First-principles data

PtZrSi (space group F-43m) / HSE03 / calculated lowest direct band-gap energy E_dir: 2.297 eV
Sn3TiS7Se (space group P3m1) / DFT (PBE) (remark: doubtful: the gap is so narrow that the bands may be crossed or inverted) / calculated lowest direct band-gap energy E_dir: 0.283 eV
SnHfS3Se (space group P3m1), under uniaxial strain of +2.4% in the [1-100] direction, other dimensions fixed / GW (G0W0 from LDA) / calculated lowest direct band-gap energy E_dir: 1.788 eV
Tl3SbS3 (space group R3m) / HSE06 hybrid DFT / calculated lowest direct band-gap energy E_dir: 1.674 eV
α-Cr2O3, at a pressure of 10 GPa / DFT (PBE) / calculated lowest direct band-gap energy E_dir: 1.639 eV [measured: Cr2O3 (corundum, R-3c): smallest direct gap = 3.2 eV (film, 300 K, UV-Vis-IR absorption)]
ZnP2O6 (space group Cc), +0.5% uniaxial strain along [010] / DFT (PBEsol) / calculated lowest direct band-gap energy E_dir: 4.832 eV
Mg2ZnO3 (space group P-3m1), -2.4% biaxial strain in the (0001) plane, other dimensions held / GW (G0W0 from PBE) / calculated lowest direct band-gap energy E_dir: 5.546 eV
MgI2 (space group R-3m), -0.8% biaxial strain in the (0001) plane / HSE06@PBE / calculated lowest direct band-gap energy E_dir: 4.626 eV
SnGeSi10 (space group Cm), (001) in-plane biaxial strain of +2.4%, no out-of-plane cell relaxation / GFN1-xTB (tight binding) / calculated lowest direct band-gap energy E_dir: 0.420 eV
ZnMgGe2O6 (space group Pmc21) / r2SCAN meta-GGA / calculated lowest direct band-gap energy E_dir: 2.863 eV
cinnabar-type HgTe, (0001) biaxial strain, ε = +1% / HSE06 hybrid DFT / calculated lowest direct band-gap energy E_dir: 1.355 eV [measured: unstrained HgTe (zincblende, F-43m): band gap = 0.0 eV (298 K, zero-gap, direct)]
tetragonal rutile SnO2, sheared by +1.12% between the [100] and [001] axes / DFT (PBE) / calculated lowest direct band-gap energy E_dir: 0.912 eV [measured: unstrained SnO2 (rutile, P42/mnm): band gap = 3.7 eV (0 K)]